Within PBEsol, As1 Ga3 In2 N4 [P1, No. 1] is found to have a lattice constant a of 4.966 Å, a lattice constant b of 5.933 Å and a lattice constant c of 5.981 Å.
Within LDA, a (100) film of RuO$_{2}$ (ruthenia) (about 9 Å thick, with S for the outermost O) is found to have a work function of 5.65 eV.
A (11-20) slab of Cr2 Sb1 Te1 [P-6m2, No. 187] (8.0 Å film) was studied in PBEsol, where its surface energy equals 0.96 J/m².
A neutral tellurium-site vacancy (V$_{\mathrm{Te}}$) (site 4 of 5) in Bi1 Sb3 Se1 Te5 [Cm, No. 8] (30-atom cell) was studied in PBE+D3(BJ), where its mean outward shift of the defect site's first shell of neighbours equals -0.176 Å and its largest shift of a host atom equals 0.692 Å.
Within PBEsol, a (11-20) slab of Cd1 Pb1 Se1 Te1 [R3m, No. 160] (4.2 Å film) is found to have an ionization potential of 4.91 eV.
Within LDA, a sheet of In3 S5 Sb3 Se1 Te3 (remark: doubtful: it includes the strain energy of another functional's geometry) is found to have a formation energy of -0.35 eV per atom.
Within PET-MAD-S 1.6 (machine-learned potential), In1 N2 Sc1 [Pmmn, No. 59] is found to have a lowest optical phonon at the zone centre (negative if imaginary) of 120.9 cm⁻¹.
Within r2SCAN, a neutral platinum-site vacancy (V$_{\mathrm{Pt}}$) (next to 3 In and 6 Y) in In1 Pt1 Y1 [P31m, No. 157] (27-atom cell, from the pure elements) is found to have a formation energy of 2.87 eV.
A (100) slab of Ge1 Si1 Zr2 [Pmn2$_{1}$, No. 31] (11.5 Å film) was studied in LDA, where its density of states within about 0.2 eV of the Fermi level equals 0.452 states/eV per atom.
Within CHGNet 0.3.0 (machine-learned potential), a sheet of BP is found to have a mean in-plane Young's modulus of the sheet of 95.53 N/m.
A (111) slab of face-centered cubic cobalt metal (8.1 Å film) was studied in LDA (remark: doubtful: it includes the strain energy of another functional's geometry), where its surface energy equals 2.62 J/m². Measurements on Co (Fm-3m) find a mean surface energy of 1.95 J/m² (solid-vapour, near melting point).
A (001) slab of Ge1 O4 Si1 [P2$_{1}$/c, No. 14] (4.7 Å film) was studied in PBEsol, where its ionization potential equals 8.25 eV.
Al10 Cu1 Pt4 [I4/mmm, No. 139] was studied in PBE, where its lattice constant a equals 4.174 Å and its lattice constant c equals 29.71 Å.
Within PBEsol, a (100) slab of Ba1 Bi1 Sr1 [Imm2, No. 44] (10.3 Å film) is found to have a mean distance to the nearest neighbour of 3.424 Å, a distance between the film's outermost nuclei of 9.157 Å and a shortest distance between two atoms of 3.242 Å.
Within r²SCAN+D3(BJ), a neutral Se vacancy (site 2 of 2) in γ-InSe [R3m] (28-atom cell, In-rich) is found to have a formation energy of 1.27 eV.
O1 S3 Zr2 [Pmc2$_{1}$, No. 26] was studied in r2SCAN, where its density equals 5.084 g/cm³, its mean distance to the nearest neighbour equals 2.417 Å, its lattice constant a equals 3.546 Å, its lattice constant b equals 7.434 Å, its lattice constant c equals 7.301 Å and its mean distance from O to its 3 nearest neighbours equals 2.154 Å.
Within PET-OMAD-S+D3(BJ) (machine-learned potential), a neutral antimony antisite on the tellurium site (Sb$_{\mathrm{Te}}$) (site 1 of 5) in Sb4 Se1 Te5 [P1, No. 1] (30-atom cell, from the pure elements) is found to have a formation energy of 0.29 eV.
Within r2SCAN, a (100) slab of ZrSiS (zirconium silicon sulfide) [P4/nmm, No. 129] (5.3 Å film) is found to have a work function of 4.37 eV.
Within PBEsol, AlGaSb2 [Cm] (remark: doubtful: the gap is so narrow that the bands may be inverted) is found to have a hole mass (harmonic mean over directions) of 0.094 m_e.
Within LDA, Zr4Nb2SiCN4 [Cm] (remark: doubtful: it includes the strain energy of another functional's geometry) is found to have an energy of mixing from Zr2NbCN2 and Zr2NbSiN2 in the Cm structure of 44.26 meV/atom.
Within PBEsol, Mg2 S1 Se1 [Cm, No. 8] is found to have a density of 2.732 g/cm³, a mean distance to the nearest neighbour of 2.477 Å, a lattice constant a of 7.143 Å, a lattice constant b of 12.36 Å, a lattice constant c of 6.593 Å and a β of the conventional cell of 90.00 °.
Within PBE, a (110) slab of α-elemental iron (10.0 Å film) is found to have a density of states within about 0.2 eV of the Fermi level of 1.156 states/eV per atom, a spin polarisation near the Fermi level of 11.99 % and a largest spin moment on one atom of 2.541 μB.
Within LDA, silicon at the indium position (Si$_{\mathrm{In}}$) in chalcopyrite copper indium selenide [I-42d, No. 122] (25% Si) is found to have a calculated gap between filled and empty levels of 0.000 eV.
A neutral single vacancy (V$_{\mathrm{Cr}}$) in bcc elemental chromium (32-atom cell) was studied in TPSS, where its density of states within about 0.4 eV of the Fermi level equals 0.765 states/eV per atom.
Within PBEsol, a neutral boron antisite on the arsenic site (B$_{\mathrm{As}}$) in BAs (boron monoarsenide) [I-4m2, No. 119] (under -0.8% of biaxial strain in the (001) plane, 32-atom cell, B-rich) (remark: doubtful: it includes the strain energy of another functional's geometry) is found to have a formation energy of 2.54 eV.
A neutral selenium-site vacancy (V$_{\mathrm{Se}}$) in a sheet of Ge2 S1 Se1 (32-atom cell) was studied in HSE06@PBE, where its calculated widest gap near the Fermi level equals 1.322 eV and its calculated gap between filled and empty levels equals 1.322 eV.
A neutral vanadium antisite on the tantalum site in N1 Ta1 V1 [P4/nmm, No. 129] (24-atom cell, from the pure elements) was studied in PBEsol, where its formation energy equals 0.37 eV.
MnS$_{2}$ (manganese disulphide) [Pa-3, No. 205] was studied in SCAN, where its density of states within about 0.4 eV of the Fermi level equals 0.135 states/eV per atom, its spin polarisation near the Fermi level equals -85.68 % and its largest spin moment on one atom equals 1.143 μB. In the lab, MnS2 (pyrite, Pa-3) shows an ordered moment of 5 μB (for Mn).
Within PBE+D3(BJ), the (11-20) surface of Mg2ZnSTe2 [P3m1] (6.5 Å film) is found to have an ionization potential of 5.56 eV.
A (100) slab of BPS$_{4}$ (boron thiophosphate) [I-4, No. 82] (5.3 Å film) was studied in r2SCAN, where its calculated smallest direct gap equals 2.860 eV. Experiment gives bulk BPS4 (alloy, Ibam) a band gap of 3.3 eV (UV-vis-NIR spectroscopy).
A (110) slab of tetragonal chromium monoboride [I4$_{1}$/amd, No. 141] (4.1 Å film) was studied in r2SCAN, where its surface energy equals 3.02 J/m².
Cs3 H4 Rb1 [Pm-3m, No. 221] was studied in PBEsol, where its mean electronic relative permittivity equals 3.212, its long-wavelength refractive index (mean over directions) equals 1.792 and its birefringence (extraordinary less ordinary index) equals 0.000.